Simulation summary

Compound, Symmetry, expt., Method, Remark, Result
EuF2, "Fm-3m, #225", formation enthalpy -1188 kJ/mol, LDA, -, formation energy from the elements -4.01 eV per atom
rhombohedral B4C, -, -, SCAN, -, c33 556 GPa; c44 158 GPa; c66 209 GPa
HgCl, "I4/mmm, #139", volume 27.35 Å³/atom (diffraction), BLYP, -, atomic volume 35.9 A^3/atom
marcasite-type RuAs2, Pnnm, -, HSE06+D3, -, formation energy from the elements -0.65 eV per atom
BiAgP2Se6, "R-3, #148", "band gap 1.6 eV (an indirect gap, at 20 K, by optical transmission, on a thin flake)", revTPSS, -, theoretical energy band gap 1.46 eV
scheelite-type MoSrO4, -, -, r²SCAN+D3, the highest polar mode's, zone-center transverse-optic mode frequency ωTO 814 1/cm
ferroelectric NbLiO3, "R3c, #161", "a = 5.147, c = 13.856 Å (trigonal R3c, 298 K)", r²SCAN0, -, unit-cell parameter a 5.106 Å; unit-cell parameter c 13.777 Å
CrNaSi2O6, "C2/c, #15", volume 10.46 Å³/atom (diffraction), optB88-vdW, -, atomic volume 10.6 A^3/atom